Computed values

formula & space group & system & method & remark & result & experimental value \\
\hline
YScGaN₃ & Imm2, #44 & - & r²SCAN & - & density 5.667 g/cm3; average nearest-neighbor distance 2.202 Å; lattice parameter along the a axis 3.209 Å; lattice parameter b 4.693 Å; lattice parameter c 9.556 Å; average distance from the Ga site to its 6 nearest neighbors 2.249 Å & - \\
Zr₄C₃N & R3̄m, #166 & - & SevenNet-l3i5 (machine-learned potential) & - & volume 13.0 Å³/atom & - \\
ordered Sn₁.₅Ge₀.₅C & I4̄m2, #119 & - & PBEsol & - & volume 19.6 Å³/atom & - \\
ordered Cd₀.₂₅Mg₀.₇₅O & P3m1, #156 & - & HSE03 & - & calculated energy gap 2.39 eV & - \\
GaBP₂ & P4̄m2, #115 & - & rSCAN & - & calculated lowest direct band-gap energy E_dir 0.988 eV & - \\
AuIn₃ & P6₃/mmc, #194 & - & PBE+D3(BJ) & - & E_f -0.01 eV atom⁻¹ & - \\
MnMg₂S₃ & I4̄m2, #119 & - & PBE & doubtful & directional harmonic mean hole mass ⟨1/m_h*⟩⁻¹ 2.107 m_0 & - \\
ordered In₀.₃₇₅Al₀.₆₂₅P & Cm, #8 & - & BLYP+D3 & doubtful: it includes the strain energy of another functional's geometry & E_f -0.67 eV atom⁻¹ & - \\
Hf2Ti3CN4 & C2/m & +1% biaxial strain in the (100) plane & LDA & - & first-shell N bond distance (max.) 2.213 Å; strain component in the direction normal to (100) -0.485 % & - \\
ordered Ge₀.₅Si₀.₅O₂ & P2₁/c, #14 & on the lattice of SnSiO4 & r²SCAN & doubtful & directional harmonic mean hole mass ⟨1/m_h*⟩⁻¹ 0.795 m_0 & - \\
GeSc₂Se₂Te₂ & I4̄m2, #119 & +0.75% uniaxial strain along [100] & r²SCAN & - & electron band mass 0.39 m_0 & - \\
CoNi₃Si₄ & R3, #146 & - & LDA & doubtful: it includes the strain energy of another functional's geometry & E_f -0.50 eV atom⁻¹ & - \\
HfMoN2 & P-3m1 & - & PBEsol & doubtful & avg. Fermi velocity v_F 3.798 10⁵ m/s & - \\
Bi₂S₂Te & I4₁md, #109 & - & rev-vdW-DF2 & - & E_f -0.15 eV atom⁻¹ & - \\
Bi₅SbSe₆ & P3m1, #156 & - & GFN1-xTB (tight binding) & without LO-TO splitting & highest Γ-point phonon frequency 229 cm⁻¹ & - \\
NbTa2ReS8 & P3m1 & - & LDA & - & density of states N(E) averaged over approximately E_F ± 0.4 eV 0.627 states/eV per atom & - \\
CdMnSe₂ & Cm, #8 & - & LDA & - & magnetic moment 0.00 Bohr magnetons per atom & - \\
ordered CaZr₀.₅Ti₀.₅O₃ & P4/mmm, #123 & - & PBEsol & doubtful & electron band mass 0.65 m_0 & - \\
cristobalite-type BAsO₄ & I4̄, #82 & - & rSCAN & - & E_f -1.86 eV atom⁻¹ & - \\
Sr₂Fe₃O₅ & P2/m, #10 & - & r²SCAN & - & magnetic moment 0.00 Bohr magnetons per atom & - \\
YInAlN₃ & C2/m, #12 & - & HSE06 & - & calculated energy gap 2.64 eV & - \\
fluorite CaF₂ & - & - & r²SCAN+D3(BJ) & doubtful; without LO-TO splitting & highest Γ-point phonon frequency 338 cm⁻¹ & highest zone-centre phonon 323 cm⁻¹ (fluorite, single crystal, 300 K, Raman spectroscopy) \\
TiVN₂ & Pmm2, #25 & +1% biaxial strain in the (010) plane & r²SCAN & - & density of states N(E) averaged over approximately E_F ± 0.2 eV 0.767 states/eV per atom; avg. Fermi velocity v_F 2.122 10⁵ m/s; energy relative to the unstrained structure 3.815 meV atom⁻¹; mean biaxial stress (tension positive) 7.021 GPa & - \\
KYIrO₄ & I4mm, #107 & - & SevenNet-l3i5 (machine-learned potential) & - & lowest optical phonon frequency at Γ (imaginary shown as negative) -96.80 cm⁻¹ & - \\